First-principles data

| Crystal | Symmetry | System | experimental value | Method | Remark | Mean atomic volume [Å^3/atom] |
|---|---|---|---|---|---|---|
| YLaS3 | P3m1 | +0.5% [11-20] uniaxial strain | - | DFT (LDA) | - | 23.5 |
| V2FeRbO7 | P2/c | - | - | PBE+U | - | 13.4 |
| InPdLi2 | F-43m | - | - | DFT-PBEsol | - | 15.7 |
| GeSi3 | R3m | at 4 GPa | - | Tersoff (force field) | - | 19.8 |
| alpha-NiS | P63/mmc | - | volume = 13.60 Å³/atom (diffraction) | r2SCAN+rVV10 | - | 13.0 |
| ScGa2InN4 | P3m1 | +0.5% [0001] uniaxial strain | - | DFT-PBEsol | - | 13.1 |
| HgCdSSe | P3m1 | - | - | PET-OMAD-S (machine-learned potential) | - | 26.7 |
| Sn2K2O3 | I213 | - | Sn2K2O3 (R-3m): volume = 21.28 Å³/atom (diffraction) | DFT-PBEsol | - | 20.5 |
| AlGa3P3Sb | P3m1 | biaxial ε_∥ = +1.5%, (10-10) plane | - | GFN1-xTB (tight binding) | - | 23.8 |
| Ti3NbO8 | Pmm2 | biaxial ε_∥ = -2.4%, (010) plane | - | DFT-r2SCAN | - | 17.1 |
| Ir2MoZrSi2 | Pmc21 | at 4 GPa | - | DFT-r2SCAN | - | 14.8 |
| S | P3221 | - | S (Fddd): volume = 25.52 Å³/atom (diffraction) | rev-vdW-DF2 | - | 23.3 |
| La4TeS3O4 | Cm | - | - | PET-MAD-S 1.6 (machine-learned potential) | - | 20.4 |
| BaSrTi2O6 | Pm | +2.4% biaxial strain in the (001) plane | - | rigid-ion Morse (force field) | doubtful | 12.7 |
| MgAl2CGe | P3m1 | - | - | DFT (LDA) | - | 15.0 |
| ordered Zr0.5Ti0.5O2 | Cmmm | biaxial ε_∥ = +1%, (001) plane | - | DFT-PBEsol | - | 11.7 |
| α-Bi | - | - | volume = 35.38 Å³/atom (diffraction) | DFT (LDA) | - | 33.9 |
| double perovskite AlLiNa2H6 | - | - | - | DFT-PBEsol | - | 9.6 |
| TiHfPb2O6 | Pmm2 | - | - | PET-MAD-S 1.6 (machine-learned potential) | - | 13.6 |
| Mo3VP4 | Pmm2 | +2% [001] uniaxial strain | - | DFT-PBE | - | 14.4 |
| CoFe4 | Fmmm | - | - | MEAM (force field) | - | 11.6 |
| PdCo3 | C2/m | - | - | MEAM (force field) | - | 12.2 |
| Sn2Na | I4/mmm | - | Sn2Na (C2/m): volume = 28.91 Å³/atom (150 K, diffraction) | PBE+D3(BJ) | - | 26.5 |
| 2H-InAs | - | biaxial ε_∥ = +2%, (0001) plane | unstrained InAs (F-43m): volume = 27.79 Å³/atom (diffraction) | DFT-PBE | - | 30.5 |
| AlInMn4B4 | Cmmm | ferromagnetic (100) sheets with alternating magnetization | - | DFT-PBEsol | - | 9.6 |
| ThSb2 | P4/nmm | - | volume = 28.97 Å³/atom (diffraction) | DFT-r2SCAN | - | 29.8 |
| CoRh | P4/mmm | at 6 GPa | - | RPBE | - | 12.5 |
| CO2 | P6222 | at 9 GPa | CO2 (Pa-3) at ambient pressure: volume = 14.82 Å³/atom (150 K, diffraction) | DFT-PBEsol | - | 7.8 |
| Fe3Ni3O8 | Imm2 | +1.6% uniaxial strain along [001] | - | DFT-PBEsol | doubtful | 9.4 |
| GeSnO2 | P4mm | - | - | rVV10 | - | 16.8 |
| TlSr2AsI2 | P-6m2 | biaxial ε_∥ = +2.25%, (0001) plane | - | DFT-PBE | - | 40.3 |
| bcc Rb | - | - | volume = 88.23 Å³/atom (77 K, diffraction) | DFT-r2SCAN | - | 94.6 |